First-principles data

DFT (LDA) gives an isolated sheet of Bi2MnSe2Te2 (R3m) (1-layer-thick film) a largest on-site spin moment of 4.429 μB. DFT (r2SCAN) gives neutral V_As (site 2 of 5) in In6PAs5 (P3m1) (supercell size: 36 atoms) a largest on-site spin moment of 0.063 μB. DFT (PBEsol) gives yttrium manganese oxide (Y2Mn2O7) (Fd-3m) a largest on-site spin moment of 2.483 μB. r2SCAN+D3(BJ) predicts that a sheet of VF4 (P21/c) (2 layers) has a largest on-site spin moment of 1.010 μB. hybrid DFT (HSE06) predicts that Fe_Ti in strontium titanium molybdenum oxide (Sr2TiMoO6) (I4/m) (1-in-4 replacement) has a largest on-site spin moment of 3.820 μB. DFT (PBE) gives a neutral H interstitial in VF2 (P42/mnm) (24-atom cell) (remark: doubtful) a largest on-site spin moment of 2.687 μB. PBEsol+U gives neutral V_Ti in tetragonal dizinc titanate (supercell size: 28 atoms) a largest on-site spin moment of 0.690 μB. PBE+U predicts that a sheet of CrOCl has a largest on-site spin moment of 2.934 μB. LDA+U predicts that AsPV2O8 (Amm2) has a largest on-site spin moment of 1.889 μB. DFT (r2SCAN) predicts that rokühnite (H4FeO2Cl2) has a largest on-site spin moment of 3.661 μB. DFT (PBE) gives trinickel tellurate (R3) a largest on-site spin moment of 1.577 μB. As measured, Ni3TeO6 (R3) has an ordered moment of 2.03 μB (for Ni, neutron powder diffraction). DFT (PBE) predicts that an isolated sheet of PtMnSeS3 has a largest on-site spin moment of 2.984 μB and a ΔE_mix vs. isostructural 2D MnPtS4 and 2D MnPtSe4 of 3.832 meV/atom. DFT (PBEsol) predicts that the (1 1 1) facet of potassium hexachloromolybdate(IV) (Fm-3m) (thickness t = 16.8 Å) has a largest on-site spin moment of 1.270 μB. PBEsol+U predicts that double perovskite barium nickel tungstate has a largest on-site spin moment of 1.731 μB. When it is measured, the ordered moment is 2.3 μB (perovskite, for Ni, neutron diffraction). DFT (PBE) gives Br substituting for Se in a sheet of Al2SeS (1 in 9) a largest on-site spin moment of 0.016 μB. r2SCAN+rVV10 predicts that the chromium(III) tantalate (1 0 0) surface (Pmn21) (thickness t = 9.1 Å) has a largest on-site spin moment of 2.343 μB.